DFT results

InGa3Se3S (space group Pm), sheet, 1 layer / PBEsol+D3(BJ) / theoretical VBM–CBM gap: 1.78 eV
YPt2Ga, (10-10) film, about 11 Å thick (on the ordered crystal's own axes), with Pd for the outermost Pt / WC / theoretical VBM–CBM gap: 0.00 eV
titanium aluminum vanadium carbide (TiAlV2C4) (space group C2/m, no. 12), (010) facet, 7.4 Å thin film / HSEsol / theoretical VBM–CBM gap: 0.00 eV
HfTi2Sb (space group Cmcm), (001) surface, 7.8 Å film / r²SCAN / theoretical VBM–CBM gap: 0.00 eV
InAl4P4As (space group R3m, no. 160) / HLE16 / theoretical VBM–CBM gap: 2.52 eV
gallium aluminum nitride (Ga2AlN3) (space group C2221, no. 20) / HSE / theoretical VBM–CBM gap: 3.81 eV [experimental value: Ga2AlN3 (alloy, P63mc): band gap = 4.09 eV (film, photoluminescence peak)]
Sc-Ru-Ni-Sn compound Sc3Ru2NiSn3, (10-10)-cut slab, slab thickness of about 13 Å, indexed in the ordered cell, Sc atoms nearest the surface replaced with Hf / HSE / theoretical VBM–CBM gap: 0.00 eV
black orthorhombic CsPbI3 / HSE12 / theoretical VBM–CBM gap: 3.50 eV
Ba-Au-In compound BaAuIn3 (space group I4mm, no. 107), (100) facet, 4.7 Å thin film / r²SCAN+D3(BJ) / theoretical VBM–CBM gap: 0.00 eV
Os-Ga compound OsGa2 (space group Fddd, no. 70) / WC / theoretical VBM–CBM gap: 0.71 eV
zirconium titanium nitride (Zr2TiN2) (space group C2/m, no. 12), (010) facet, 4.6 Å thin film / WC / theoretical VBM–CBM gap: 0.00 eV
Fe2Zr3Si4, (010) film, about 8 Å thick (on the ordered crystal's own axes), with Co for the outermost Fe / HISS / theoretical VBM–CBM gap: 0.00 eV
tantalum nitride (TaN) (space group I41md, no. 109), (110) facet, 5.1 Å thin film / HISS+SOC / theoretical VBM–CBM gap: 0.80 eV [experimental value: bulk TaN (ε, hexagonal B35): band gap = 0 eV (a metal, no gap)]
Sr2AlGeP (space group P21/m), (010) surface, 12.7 Å film / GGA-PBEsol / theoretical VBM–CBM gap: 0.44 eV
InGaP2 (space group Pmc21), (010) surface, 13.9 Å film / HSE / theoretical VBM–CBM gap: 1.81 eV [experimental value: bulk InGaP2 (alloy, F-43m): band gap = 1.9 eV (295 K)]
MgCd2SSe2 (space group Imm2), (100) surface, 12.6 Å film / GGA-PBEsol / theoretical VBM–CBM gap: 1.71 eV
tantalum molybdenum silicide (TaMo2Si6) (space group C2/m, no. 12), (110) facet, 8.5 Å thin film / r²SCAN / theoretical VBM–CBM gap: 0.00 eV
Cr4Fe (space group C2/m) / HSE / theoretical VBM–CBM gap: 0.00 eV
La-Co-Zn compound LaCo2Zn5 (space group Immm, no. 71), (010) facet, 7.2 Å thin film / HSE / theoretical VBM–CBM gap: 0.00 eV
Ti4SnN2O (space group Amm2, no. 38) / HSEsol / theoretical VBM–CBM gap: 0.00 eV
AgSbS (100) (space group Pnma, no. 62), 6.2 Å thin film / HSE12s+SOC / theoretical VBM–CBM gap: 0.91 eV
tantalum niobium vanadium oxide (TaNbVO6) (space group Cm, no. 8) / GGA-PBEsol (remark: doubtful: the gap is so narrow that the bands may be crossed or inverted) / theoretical VBM–CBM gap: 0.07 eV
Y-Ni-Cu-Ga compound YNi2CuGa4 (space group R-3m, no. 166) / LDA / theoretical VBM–CBM gap: 0.00 eV
HfZr2TiSi4O16 (space group P-4m2) / LDA / theoretical VBM–CBM gap: 2.53 eV
CaY2Pd (space group P4/mmm), (110) surface, 7.5 Å film / HSE / theoretical VBM–CBM gap: 0.00 eV
Ni-Cu compound Ni2Cu (space group I41/amd, no. 141), (001) facet, 15.7 Å thin film / GGA-PBEsol / theoretical VBM–CBM gap: 0.00 eV
V2OH4 (space group C2/m, no. 12) / HISS / theoretical VBM–CBM gap: 0.00 eV
Nb-Mn-Ru compound Nb5Mn4Ru (space group P4/mmm, no. 123), (110) facet, 8.6 Å thin film / HISS / theoretical VBM–CBM gap: 0.00 eV
calcium sulfide (Ca4S3) (space group R-3m, no. 166), (10-11) facet, 10.2 Å thin film / r²SCAN+D3(BJ)-ATM / theoretical VBM–CBM gap: 0.00 eV
zirconium titanium nitride (ZrTiN2) (space group I41/amd, no. 141) / GGA-PBEsol / theoretical VBM–CBM gap: 0.00 eV
Ba-Ag-Cu compound Ba2AgCu (space group P21/m, no. 11), (010) facet, 4.6 Å thin film / HSE (remark: doubtful) / theoretical VBM–CBM gap: 0.28 eV
YAgAl4Ge2 (space group R-3m), (11-20) surface, 4.2 Å film / HISS / theoretical VBM–CBM gap: 0.00 eV